B2 RhAl in Pm-3m, -2% uniaxial strain along [110] by DFT-HSE06 → theoretical band gap 0.00 eV
SeSi2TeZr2 in P4mm, tetragonal, biaxial ε∥ = +1%, (110) plane by LAK → theoretical band gap 0.00 eV
SrRhO6I in P312 by DD-RSH-CAM → theoretical band gap 4.88 eV
trigonal caesium bismuth bromide, biaxial ε∥ = +3%, (0001) plane by DD-r2SCANH → theoretical band gap 4.39 eV; vs measured: unstrained Cs3Bi2Br9 (P-3m1): optical gap = 2.84 eV (spectroscopic ellipsometry)
CuSnZr in P-6m2, hexagonal by DFT-HSE06 → theoretical band gap 0.00 eV
Cd2STe in Pmn21, orthorhombic, under an applied pressure of 1.5 GPa by B3PW91 → theoretical band gap 1.57 eV
MoPdZr2 in Fm-3m, cubic by MS2 → theoretical band gap 0.00 eV
ZnO in I4cm, -3% biaxial strain in the (110) plane by PBEsol+U → theoretical band gap 1.73 eV; vs measured: unstrained ZnO (phase not stated): band gap = 3.25 eV (nominal ZnOx contact layer)
Sc2Ta3Zn in P4/mmm, tetragonal by LDA (VWN) → theoretical band gap 0.00 eV
cotunnite-type plumbous bromide, under an applied pressure of 4 GPa by DFT-HSE06 → theoretical band gap 4.02 eV; vs measured: PbBr2 (Pnma) at ambient pressure: band gap = 4.23 eV (from exciton spectrum)
Ga2In3MgO8 in Imm2, orthorhombic by DFT-PBEsol → theoretical band gap 0.00 eV
cubic spinel cadmium indium oxide, +1% axial strain along [001] at fixed cross-section by DFT-HSE06 → theoretical band gap 2.48 eV
Ag2LaMg in Fm-3m, cubic by DFT-HSE06 → theoretical band gap 0.00 eV
sodium sulfhydrate in I4/m, tetragonal, +2.4% (001) biaxial strain, out-of-plane dimension fixed by GW (G₀W₀@r2SCAN) → theoretical band gap 5.02 eV
MgScIrSn in F-43m by DFT-PBEsol → theoretical band gap 0.65 eV
Ag2F4Zn in I-4, tetragonal by HISS+SOC → theoretical band gap 4.11 eV